Calculated properties

half-Heusler VRuSb, substitutional Mn impurity at the Ru site, substituted fraction x = 1/8 by r²SCAN (remark: doubtful) -> lattice constant a 6.004 Å, mean distance from the doped site to its 8 nearest neighbours 2.575 Å, change in volume per atom -0.164 %
delafossite copper indium oxide (R3̄m), substitutional Zr impurity at the In site, substituted fraction x = 1/7 by r²SCAN -> lattice constant a 3.333 Å, lattice constant c 17.42 Å, mean distance from the doped site to its 6 nearest neighbours 2.128 Å, change in volume per atom 1.575 %
1T-titanium ditelluride, substitutional Cr impurity at the Ti site, substituted fraction x = 1/9 by rev-vdW-DF2 -> lattice constant a 3.753 Å, lattice constant c 6.501 Å, mean distance from the doped site to its 6 nearest neighbours 2.724 Å, change in volume per atom -0.296 %
InCr₄CoSe₈ (I4̄m2), substitutional As impurity at the Se site (next to 3 Cr and 1 In), substituted fraction x = 1/16 by PBEsol -> lattice constant a 7.357 Å, lattice constant c 10.42 Å, mean distance from the doped site to its 4 nearest neighbours 2.489 Å, change in volume per atom -0.804 %
Ni₃InSnS₂ (R3̄m), substitutional Zn impurity at the In site, substituted fraction x = 1/4 by r²SCAN -> lattice constant a 5.373 Å, lattice constant c 13.27 Å, mean distance from the doped site to its 6 nearest neighbours 2.661 Å, change in volume per atom -1.427 %
Ru₃Pt₄NiAl₄ (Cm) by r²SCAN -> lattice constant a 6.798 Å, lattice constant b 3.920 Å, lattice constant c 15.20 Å
Co₂AgAl₂ (R3m), substitutional Ga impurity at the Al site (next to 3 Ag, 6 Al and 3 Co), substituted fraction x = 1/14 by r²SCAN (remark: doubtful: the cells may be in different spin or electronic states, so their differences needn't come from the stated change) -> lattice constant a 2.733 Å, lattice constant c 31.51 Å, mean distance from the doped site to its 12 nearest neighbours 2.710 Å, change in volume per atom 0.688 %
ThIr₂Ge₂ (Cmme) by r²SCAN -> lattice constant a 6.016 Å, lattice constant b 6.025 Å, lattice constant c 10.13 Å
CsTaP₂O₈ (C2/m), substitutional N impurity at the O site (site 2 of 3), substituted fraction x = 1/24 by r²SCAN -> lattice constant a 8.724 Å, lattice constant b 5.255 Å, lattice constant c 8.946 Å, mean distance from the doped site to its nearest neighbour 1.587 Å, change in volume per atom 0.792 %
VSn₂PtS₈ (Cm) by r2SCAN+D3(BJ) -> lattice constant a 13.10 Å, lattice constant b 3.553 Å, lattice constant c 12.22 Å, density 4.871 g/cm³, mean distance to the nearest neighbour 2.439 Å, β of the conventional cell 117.5 °
Ti₆Ir₇Al₁₆ (Fm3̄m), substitutional vanadium impurity at the Ti site, substituted fraction x = 1/6 by r²SCAN -> lattice constant a 12.06 Å, mean distance from the doped site to its 16 nearest neighbours 3.079 Å, change in volume per atom -0.457 %
Ba₅Bi₃ (P6₃/mcm), substitutional La impurity at the Ba site (14-fold site), substituted fraction x = 1/20 by r²SCAN -> lattice constant a 10.20 Å, lattice constant c 7.970 Å, mean distance from the doped site to its 14 nearest neighbours 3.964 Å, change in volume per atom -1.337 %
SnSi3 (C2/m) by r²SCAN -> lattice constant a 15.11 Å, lattice constant b 3.974 Å, lattice constant c 6.999 Å, β of the conventional cell 117.5 °
ilmenite-type zinc metatitanate (R3̄) by PBEsol -> lattice constant a 5.068 Å, lattice constant c 13.84 Å; vs observed: a = 5.078, c = 13.924 Å (single crystal, single-crystal X-ray diffraction)
La₂Zr₂O₇ (lanthanum zirconate) (Fd3̄m), substitutional Eu impurity at the La site, substituted fraction x = 1/8 by PBEsol -> lattice constant a 10.71 Å, mean distance from the doped site to its 8 nearest neighbours 2.500 Å, change in volume per atom -0.635 %
MoPt6Pd (P4/mmm) by r²SCAN -> lattice constant a 3.930 Å, lattice constant c 7.857 Å
delafossite YCuO₂ (R3̄m), substitutional Ba impurity at the Y site, substituted fraction x = 1/7 by r²SCAN -> lattice constant a 3.591 Å, lattice constant c 17.17 Å, mean distance from the doped site to its 6 nearest neighbours 2.619 Å, change in volume per atom 4.373 %
ScIn₂AlN₄ (P2/m), substitutional Ge impurity at the Al site, substituted fraction x = 1/4 by r²SCAN -> lattice constant a 5.509 Å, lattice constant b 3.190 Å, lattice constant c 5.526 Å, mean distance from the doped site to its 6 nearest neighbours 2.206 Å, change in volume per atom 1.504 %
SnSi₇C₈ (Fmm2) by r²SCAN -> lattice constant a 6.278 Å, lattice constant b 12.57 Å, lattice constant c 8.867 Å
scheelite calcium tungstate, substitutional Rh impurity at the W site, 12.5% Rh doping by r²SCAN -> lattice constant a 5.233 Å, lattice constant c 11.38 Å, mean distance from the doped site to its 4 nearest neighbours 1.794 Å, change in volume per atom -0.061 %
W₂Ir₃Zn (P4/mmm) by r²SCAN -> lattice constant a 2.799 Å, lattice constant c 11.08 Å
tetragonal perovskite potassium niobate by HSE06 -> lattice constant a 3.955 Å, lattice constant c 4.142 Å; vs observed: a = 3.996, c = 4.063 Å (diffraction)
Cs2LiCrI6 (P-3m1) by r²SCAN -> lattice constant a 8.173 Å, lattice constant c 6.990 Å
LuSBr (Pmmn), substitutional Se impurity at the S site, substituted fraction x = 1/8 by r2SCAN+D3(BJ) -> lattice constant a 3.937 Å, lattice constant b 5.293 Å, lattice constant c 8.019 Å, mean distance from the doped site to its 4 nearest neighbours 2.757 Å, change in volume per atom 0.597 %
BaPd₅Ga₂ (Immm) by r²SCAN -> lattice constant a 4.036 Å, lattice constant b 7.119 Å, lattice constant c 10.32 Å, density 9.060 g/cm³, mean distance to the nearest neighbour 2.571 Å, shortest distance between two atoms 2.412 Å
In₃N₂P (Cc) by r²SCAN -> lattice constant a 11.20 Å, lattice constant b 6.516 Å, lattice constant c 7.059 Å
YPd2Si2 (I4/mmm) by r²SCAN -> lattice constant a 4.131 Å, lattice constant c 9.941 Å, density 7.008 g/cm³, mean distance to the nearest neighbour 2.539 Å, shortest distance between two atoms 2.324 Å; vs observed: a = 4.128, c = 9.857 Å (powder, X-ray diffraction)
CaAuCuGe₂ (I4̄m2) by r²SCAN -> lattice constant a 4.253 Å, lattice constant c 10.42 Å, density 7.854 g/cm³, mean distance to the nearest neighbour 2.642 Å, shortest distance between two atoms 2.446 Å
Cr (Im-3m), Be substituting for Cr, 1 in 32 by r²SCAN -> lattice constant a 2.823 Å, change in volume per atom -0.689 %
LaAg₆Al₆ (C2/m) by r²SCAN -> lattice constant a 10.86 Å, lattice constant b 9.175 Å, lattice constant c 5.359 Å
Zr₅TiN₆ (C2/m) by r²SCAN -> lattice constant a 5.552 Å, lattice constant b 9.625 Å, lattice constant c 5.563 Å
IrIn (C2/m) by r²SCAN -> lattice constant a 13.11 Å, lattice constant b 4.452 Å, lattice constant c 7.459 Å, density 14.00 g/cm³, mean distance to the nearest neighbour 2.707 Å, β of the conventional cell 123.2 °